How well do first-principles methods describe CsC2AsH6Se2 (C2/c)?

Volume. Calculations give 19.5 Å³/atom with DFT-HSE06 and 18.52 Å³/atom with DFT-r2SCAN. Measurements give 18.13 Å³/atom (292 K, diffraction).